How well do first-principles methods describe Ba2(ClO2)4·7H2O (C2/c)?

Volume. Calculations give 10.91 Å³/atom with r²SCAN+rVV10. In the lab it is 11.38 Å³/atom (150 K, diffraction).